Computed values

With optB86b-vdW, we obtain for monoclinic HgO2 (C2/m, #12) a volume of 15.6 Å³/atom. In experiments on HgO2 (Pbca), the volume is 14.62 Å³/atom (diffraction). Calculations on 2H-LiSe2Ta with r2SCAN yield a volume of 18.1 Å³/atom. Calculations on PbInBr3 (R3c) with r2SCAN yield a volume of 38.6 Å³/atom. With r2SCAN, we obtain for hexagonal B2Be2CaLu (P-6m2, #187) a volume of 13.9 Å³/atom.